First-principles data

HSE06@PBE run on MgPbSSe (R3m, no. 160) finished: calculated smallest direct gap = 1.684 eV
DFT (LDA) run on K₄NaLiB₂P₄ (Cm, no. 8), at 3 GPa finished: calculated smallest direct gap = 1.888 eV
r2SCAN+D3(BJ) run on ZnS₂C₂Se₆F₆ (R3̄, no. 148), at 8 GPa finished: DOS within ~0.4 eV of E_F = 0.096 states/eV per atom
DFT (PBEsol) run on HfAuCuIn (F4̄3m, no. 216) finished: DOS within ~0.2 eV of E_F = 0.338 states/eV per atom, Hill shear modulus = 36.48 GPa, Hill-averaged Young's modulus = 100.9 GPa, elastic stiffness coefficient c11 = 163.5 GPa, elastic stiffness coefficient c12 = 134.6 GPa, elastic stiffness coefficient c44 = 66.53 GPa
rigid-ion Morse (force field) run on Sn3GeO8 (Immm), -0.8% biaxial strain in the (001) plane finished: E(ε) − E(0) = 2.610 meV/atom, average in-plane stress (σ_xx + σ_yy)/2 (tensile > 0) = -4.702 GPa
MACE-MPA-0+D3(BJ) (machine-learned potential) run on In₄Bi₂Se₉ (P1̄, no. 2) (remark: without LO-TO splitting) finished: highest-frequency Γ mode without LO–TO splitting = 188 cm^-1
DD-RSH-CAM run on NaBrF2 (R-3m), -2.4% biaxial strain in the (0001) plane finished: strong-absorption onset (α = 10 μm⁻¹) = 9.370 eV, R(589 nm) = 3.962 %, index of refraction at 589 nm = 1.497, extinction coefficient k at 589 nm = 0.000, index of refraction at 193 nm = 1.621, extinction coefficient k at 193 nm = 0.001
GFN1-xTB (tight binding) run on VW₂MoSe₈ (Imm2, no. 44) finished: calculated band gap E_g = 0.00 eV
DFT (PBEsol) run on TiRh (Pmma) finished: V/N = 14.4 Å^3/atom; vs measured: TiRh (P4/mmm): volume 14.60 Å³/atom (diffraction)
SCAN+rVV10 run on Cd2WMoN4 (P-6m2) finished: DOS within ~0.2 eV of E_F = 0.107 states/eV per atom
PET-MAD-S 1.6+D3(BJ) (machine-learned potential) run on UBi2O6 (P-3m1), +1.5% biaxial strain in the (0001) plane finished: E(ε) − E(0) = 5.131 meV/atom, average in-plane stress (σ_xx + σ_yy)/2 (tensile > 0) = 3.873 GPa
mBEEF run on SnSi₄C₇ (Amm2, no. 38), keeping the GeSi₄C₇ lattice finished: calculated band gap E_g = 0.00 eV
DFT (r2SCAN) run on SrCa3Cu4 (P3m1), +2% uniaxial strain along [1-100] finished: unit-cell parameter a = 4.242 angstrom, lattice constant c = 14.48 angstrom, density = 3.449 g/cm^3, mean nearest-neighbour distance = 2.740 angstrom, shortest Sr–neighbor distance in the first coordination shell = 3.173 angstrom, longest Sr–neighbour distance in the first coordination sphere = 3.227 angstrom
DFT (PBEsol) run on RuPtP (F-43m), +1% biaxial strain in the (110) plane finished: DOS within ~0.2 eV of E_F = 0.347 states/eV per atom, ⟨v_F⟩ = 8.340 10⁵ m/s, E(ε) − E(0) = 2.977 meV/atom, average in-plane stress (σ_xx + σ_yy)/2 (tensile > 0) = 3.507 GPa
DFT (PBEsol) run on Zn4Sn2S3Se3 (Cm) finished: density = 4.324 g/cm^3, mean nearest-neighbour distance = 2.386 angstrom, unit-cell parameter a = 24.63 angstrom, unit-cell parameter b = 3.843 angstrom, lattice constant c = 6.757 angstrom, β (conventional cell) = 92.73 degrees
DFT (LDA) run on AuCl₃ (gold trichloride) (P2₁/c, no. 14), -1% isotropic strain within the (001) plane finished: calculated band gap E_g = 1.11 eV